| crystal | symmetry | system | theory | remark | result | observed |
|---|---|---|---|---|---|---|
| CuH<sub>12</sub>N<sub>2</sub>O<sub>6</sub>Sn | P-1 | -3% biaxial strain parallel to (100) | r2SCAN+D3(BJ) | - | effective mass of electrons 3.27 m₀ | - |
| Ba3B6Ge2O16 | P-1 | +2% biaxial strain in the (001) plane, other dimensions held | PBEsol | - | avg. NN distance r<sub>NN</sub> 1.608 Å; minimum distance from O to its nearest neighbors 1.348 Å; distance from oxygen to the furthest atom in its first coordination sphere 1.523 Å | - |
| PbZnO2 | P4mm | - | LDA | doubtful: it includes the strain energy of another functional's geometry | heat of formation -1.23 eV/atom | - |
| Al<sub>2</sub>CuRu | Amm2 | -3% biaxial strain parallel to (001) | PBEsol | - | cell length a 2.937 Å; b-axis length 5.775 Å; c-axis length 18.13 Å; calculated density 7.081 g/cm³; avg. NN distance r<sub>NN</sub> 2.530 Å; minimum distance from Cu to its nearest neighbors 2.555 Å | - |
| WMoS4 | P-6m2 | - | HSE06 | - | computed bandgap 1.36 eV | WMoS4 (alloy, P63/mmc): band gap = 1.4 eV (photoluminescence at ambient conditions) |
| AlInO<sub>3</sub> | R3m | +1.6% [0001] uniaxial strain | SevenNet-l3i5+D3(BJ) (machine-learned potential) | - | lowest zone-center optical phonon frequency (negative if imaginary) 171.8 1/cm | - |
| MoS<sub>2</sub>Se<sub>2</sub>W | P-6m2 | +3% biaxial strain parallel to (0001) | GFN1-xTB (tight binding) | - | V/N 19.1 A^3/atom | - |
| AlMo<sub>6</sub>Pt | Pm-3 | +3% [110] uniaxial strain | EAM (force field) | - | V/N 16.4 A^3/atom | - |
| Ge<sub>3</sub>Ni<sub>3</sub>PtSi | Pm | +0.8% biaxial strain parallel to (001) | PBEsol | - | density of electronic states g(E) within roughly 0.2 eV on either side of the Fermi level 0.305 states/eV per atom; E<sub>strain</sub> 1.279 meV/atom; average in-plane stress (tensile positive) 1.992 GPa | - |
| HfWN | Cm | - | PET-MAD-S 1.6 (machine-learned potential) | - | bulk modulus B 265 GPa | - |
| Ga<sub>2</sub>GeTe<sub>4</sub> | R-3m | +0.8% biaxial strain parallel to (0001) | LDA | - | density of electronic states g(E) within roughly 0.2 eV on either side of the Fermi level 0.387 states/eV per atom; average in-plane stress (tensile positive) 0.679 GPa | - |
| PbSSeSn | Amm2 | +1.6% [100] uniaxial strain | rev-vdW-DF2 | - | harmonic mean of the directional hole effective masses 0.146 m₀; E<sub>strain</sub> 1.059 meV/atom; uniaxial stress (tension positive) 0.836 GPa | - |
| GeSiTa | I4mm | +1% [110] uniaxial strain | PBE | - | average Poisson strain -0.108 % | - |
| AlAs<sub>2</sub>B | I2<sub>1</sub>2<sub>1</sub>2<sub>1</sub> | - | r2SCAN | - | V/N 18.0 A^3/atom | - |
| InN<sub>2</sub>Sc | R-3m | -1% biaxial strain parallel to (0001) | PBE | - | E<sub>strain</sub> 3.425 meV/atom; average in-plane stress (tensile positive) -4.294 GPa | - |
| CoB | Pnma | -3.6% uniaxial strain along [100], other dimensions held | PBEsol | - | E<sub>strain</sub> 15.88 meV/atom; uniaxial stress (tension positive) -18.65 GPa | - |